Calculated properties

HSE run on (100) In3As2Sb surface (I-4m2), film thickness 4.4 Å finished: electron affinity χ = 3.5 eV
GGA-PBEsol run on PbHgTi4C2 (P-6m2) finished: stiffness matrix element C33 = 254.8 GPa, stiffness matrix element C44 = 72.05 GPa
r2SCAN+D3(BJ) run on 2H-stannic sulfide (P-3m1) (remark: doubtful: it includes the strain energy of another functional's geometry) finished: heat of formation = -0.6 eV atom⁻¹; vs measured: formation enthalpy -167.4 kJ/mol (298 K)
r2SCAN+D3(BJ) run on H4CdZnO4 (P2/m), two-dimensional crystal, number of layers: 1 finished: VBM depth below vacuum = 4.3 eV
r²SCAN run on Al4Cu3Ni (Pmmm), neutral vacancy on the Cu sublattice (14-fold site), 32-atom supercell, referenced to the pure elements (remark: doubtful: it includes the strain energy of another functional's geometry) finished: formation energy = 0.3 eV
GGA-PBE run on (11-20) NbVN2 surface (P3m1), film thickness 7.8 Å finished: ⟨d_NN⟩ = 1.912 Å, geometric slab thickness excluding atomic radii = 6.552 Å, minimum atomic pair distance r_min = 1.833 Å
r²SCAN run on L10 PtPd, neutral vacancy on the Pd sublattice, 32-atom simulation cell, Pt-rich chemical potentials finished: formation energy = 0.9 eV
r²SCAN run on BiFeO3 (bismuth iron oxide) (R3c) (remark: not the ground state) finished: density of states within about 0.4 eV of the Fermi energy = 0.263 states/eV per atom, spin polarization near the Fermi level = -26.22 %, largest atomic spin magnetic moment = 4.011 Bohr magnetons; vs measured: ordered moment 3.9 μB (for Fe, give or take 0.2, including the spin that spreads onto neighbouring oxygen, at 5 K, by inelastic neutron scattering, on a single crystal)
GGA-PBEsol run on (11-20) PtSeTe surface (P3m1), film thickness 9.8 Å finished: ⟨d_NN⟩ = 2.496 Å, geometric slab thickness excluding atomic radii = 7.505 Å, minimum atomic pair distance r_min = 2.429 Å
PET-OMAD-S (machine-learned potential) run on AlMoB MAB phase (Cmcm) finished: atomic volume = 11 Å³ per atom; vs measured: volume 11.61 Å³/atom (diffraction)
r²SCAN run on Al3Mg5 (Amm2), Cd incorporated on the Al sublattice (site 2 of 3), site fraction 1/24 finished: density of states within about 0.4 eV of the Fermi energy = 0.403 states/eV per atom
GGA-PBE run on CdMg3O4 (Pm-3m) finished: elastic Debye temperature θ_D = 627.9 K
HSE06@PBE run on MoSSe (Cm), two-dimensional crystal, N = 2 layers (remark: doubtful) finished: electron affinity χ = 3.3 eV
GGA-PBE run on CdZnTe2 (P3m1), Cu substituting for Zn (site 3 of 3), 1 in 9 (remark: doubtful) finished: net spin magnetisation per cell = 0.319 Bohr magnetons, largest atomic spin magnetic moment = 0.060 Bohr magnetons
PET-OMat-S (machine-learned potential) run on SnSi7 (P-43m), neutral Sn antisite on the Si site (next to 4 Si), 32-atom simulation cell, Sn-rich chemical potentials finished: formation energy = 0.5 eV
GGA-PBEsol run on Rh2CuSe4 (I41/amd), neutral vacancy on the Rh sublattice, 28-site supercell finished: average outward displacement of the defect's nearest neighbors = -0.042 Å, largest host-atom relaxation distance = 0.210 Å
PBE+D3(BJ) run on Ga2In2S2TeSe (P31m), neutral S antisite on the In site (next to 1 In, 1 Se and 2 Te), 24-site supercell finished: average outward displacement of the defect's nearest neighbors = -0.082 Å, largest host-atom relaxation distance = 1.071 Å
GGA-PBEsol run on (001) Ru2GeSi surface (P21), film thickness 4.8 Å finished: WF = 4.8 eV
GGA-PBE run on CdZn2S3 (R3), Cl substituting for S (site 4 of 4), 1 in 12 finished: substitution energy E_sub = 1.2 eV
PET-OMat-S+D3(BJ) (machine-learned potential) run on SnZrS4 (P2/m) finished: minimum optical phonon frequency ω_min at the Γ point (imaginary modes negative) = 50.25 cm^-1
LDA run on 1T-PtSe2 (P-3m1), sheet, 1 layer finished: electron affinity χ = 4.7 eV
GGA-PBEsol run on Mg2Cd2S3Te (Pm) finished: atomic volume = 26 Å³ per atom
HSE06@PBE run on (11-20) ZnCdBeSe3 surface (P3m1), film thickness 5.9 Å finished: VBM depth below vacuum = 6.4 eV
revPBE run on (100) beta-Sn-type indium monoantimonide surface, film thickness 14.9 Å (remark: doubtful: it includes the strain energy of another functional's geometry) finished: surface energy γ = 0.3 J/m²